- MnRh₂O₅H (No. 187): HSE06 calculated least direct gap 2.53 eV
- Pt₂ZrSe₄ (platinum zirconium selenide) (No. 88): r2SCAN+rVV10 density 9.17 g/cm³, energy above competing phases 86 meV/atom, cohesive energy 4.96 eV/atom
- NiPtF₆ (nickel platinum fluoride) (No. 225), (1 1 1) face: r2SCAN (remark: perhaps lowered by a distortion) surface energy 0.49 J/m2
- Co₃Pd₂O₇ (cobalt palladium oxide) (No. 143): r2SCAN energy of formation -0.96 eV/atom
- Y₁₁Sb₅O₂₈ (No. 6): HSE06 calculated band gap with spin-orbit coupling 3.71 eV
- Mg5Sn(CN2)6 (P-3m1): r2SCAN calculated least direct gap 2.11 eV
- ZrNO₄ (No. 4): r2SCAN+rVV10 calculated least direct gap 2.92 eV
- ZrIBr (No. 157): r2SCAN electronic permittivity by r2SCAN 6.47
- La₃Ga₂P (lanthanum gallium phosphide) (No. 65): r2SCAN net moment 0.00 μB/atom
- double perovskite Sr₂MgWO₆ (No. 87): r2SCAN calculated band gap 3.45 eV; vs experiment: optical gap = 3.6 eV (onset of absorption, approximate)
- La₃CuO₅ (lanthanum copper oxide) (No. 12): r2SCAN volume 16.9 Å³/atom
- In₂Ge₂S₃ (No. 160): r2SCAN+rVV10 energy of formation -0.50 eV/atom
- fergusonite YNbO₄, gap: HSE06, wavelength: 589, thickness: 500: r2SCAN with independent particles and HSE06's gap spread of the onset of absorption between polarisations 0.24 eV, absorption coefficient at 589 nm 0.00 per μm, limiting solar efficiency of a film 500 nm thick 0.0 %, electronic permittivity by independent particles 4.38, Abbe number 36.4
- LaVO₄ (lanthanum vanadium oxide) (No. 88): r2SCAN net moment 0.00 μB/atom
- CuNiHfO₄ (copper nickel hafnium oxide) (No. 2): r2SCAN+U energy of formation -2.19 eV/atom
- V₂P (vanadium phosphide) (No. 38): r2SCAN bulk modulus 218 GPa
- Ti2TaVN6 (P-4m2): r2SCAN volume 10.7 Å³/atom
- ZrSnS₄ (zirconium tin sulfide) (No. 194): r2SCAN+rVV10 volume 22.7 Å³/atom
- Al₅Ta₄O₉ (aluminum tantalum oxide) (No. 147), non-spin-polarized: r2SCAN density 8.73 g/cm³, cohesive energy 6.72 eV/atom, states at Fermi level 0.251 per eV per atom
- CuMn₂O₄ (copper manganese oxide) (No. 2): r2SCAN+U largest atomic moment 3.31 μB, magnetisation 0.00 T, lead of parallel spins over the best other order -69 meV per magnetic atom
- NaCd₄BiAs₄ (sodium cadmium bismuth arsenide) (No. 10), (1 1 1̄) face: r2SCAN+rVV10 ionization energy 4.65 eV
- SnWO₃ (tin tungsten oxide) (No. 129): r2SCAN+rVV10 (remark: the magnetic order is undecided) largest atomic moment 0.13 μB, magnetisation 0.03 T, size of the spin polarisation at Fermi level 14 %, lead of parallel spins over the best other order 3 meV per magnetic atom
- Fe2WO6 (Aea2): r2SCAN+U volume 14.6 Å³/atom; vs experiment: Fe2WO6 (Pbcn): volume = 10.59 Å³/atom (diffraction)
- RuWO₅ (ruthenium tungsten oxide) (No. 2): r2SCAN+rVV10 density 7.81 g/cm³, energy above competing phases 76 meV/atom, cohesive energy 5.98 eV/atom, states at Fermi level 0.08 per eV per atom